LDA gives Ga4AlAs5 in Cm a formation enthalpy of -0.34 eV atom⁻¹. LDA predicts that WMoGeSi3 in Cm (remark: doubtful: it includes the strain energy of another functional's geometry) has a formation enthalpy of -0.39 eV atom⁻¹. r2SCAN predicts that rhombohedral TiTaCN in R3m, no. 160 has a formation enthalpy of -1.27 eV atom⁻¹. PBEsol predicts that hexagonal V3Mn3Sn2 in P-6m2, no. 187 has a formation enthalpy of -0.02 eV atom⁻¹. revTPSS predicts that monoclinic HfO2 (remark: doubtful: it includes the strain energy of another functional's geometry) has a formation enthalpy of -3.57 eV atom⁻¹. When it is measured, the formation enthalpy is -1145 kJ/mol (298 K, Barin thermochemical tables). MACE-MPA-0 (machine-learned potential) predicts that monoclinic InGaScAlO6 in Cm, no. 8 has a formation enthalpy of -2.52 eV atom⁻¹. PBE gives cubic Y3AlF12 in Im-3m, no. 229 a formation enthalpy of -4.00 eV atom⁻¹. PBEsol predicts that rhombohedral Sc2O3 in R-3c, no. 167 has a formation enthalpy of -3.61 eV atom⁻¹. Experiment gives Sc2O3 (Mn2O3 type, Ia-3) a formation enthalpy of -1908.6 kJ/mol (298 K). PBE gives Mo12CoPtAl2 in Fm-3 a formation enthalpy of -0.12 eV atom⁻¹. RPBE predicts that orthorhombic YRe2SiB in Cmcm, no. 63 has a formation enthalpy of -0.44 eV atom⁻¹. PET-OMat-S (machine-learned potential) gives Pb3Sn2S5 in C2/m a formation enthalpy of -0.50 eV atom⁻¹. PBEsol predicts that WNi in P4/mmm has a formation enthalpy of 0.05 eV atom⁻¹. SCAN gives rhombohedral Al4C3 (remark: doubtful: it includes the strain energy of another functional's geometry) a formation enthalpy of -0.28 eV atom⁻¹. Experimentally, it has a formation enthalpy of -215 kJ/mol (298 K). PBE gives monoclinic FeMoSi2 in P21, no. 4 (remark: doubtful: it includes the strain energy of another functional's geometry) a formation enthalpy of -0.34 eV atom⁻¹. MACE-MPA-0 (machine-learned potential) predicts that triclinic Na4ZrSnSe6 in P1, no. 1 has a formation enthalpy of -1.00 eV atom⁻¹. PBEsol predicts that SrCu2Ga in R-3m has a formation enthalpy of -0.25 eV atom⁻¹. PET-OMat-S (machine-learned potential) gives rhombohedral InGa2Al2As5 in R3m, no. 160 a formation enthalpy of -0.35 eV atom⁻¹. PBEsol gives GaAlS3 in Cm a formation enthalpy of -0.84 eV atom⁻¹. PBEsol predicts that trigonal Cu2GaInO4 in P-3m1, no. 164 has a formation enthalpy of -1.25 eV atom⁻¹. PBE gives orthorhombic In3Ga2P2As3 in Imm2, no. 44 (remark: doubtful: it includes the strain energy of another functional's geometry) a formation enthalpy of -0.26 eV atom⁻¹. MACE-MPA-0 (machine-learned potential) gives orthorhombic Ge2SnSiO8 in Immm, no. 71 a formation enthalpy of -1.98 eV atom⁻¹. vdW-DF2 predicts that tetragonal Li4NH in I41/a, no. 88 has a formation enthalpy of -0.66 eV atom⁻¹. PBE predicts that orthorhombic W3SiGe5 in Fmm2, no. 42 has a formation enthalpy of 0.02 eV atom⁻¹. MACE-MPA-0 (machine-learned potential) predicts that rhombohedral ZnGeHfSnO6 in R3, no. 146 has a formation enthalpy of -2.07 eV atom⁻¹.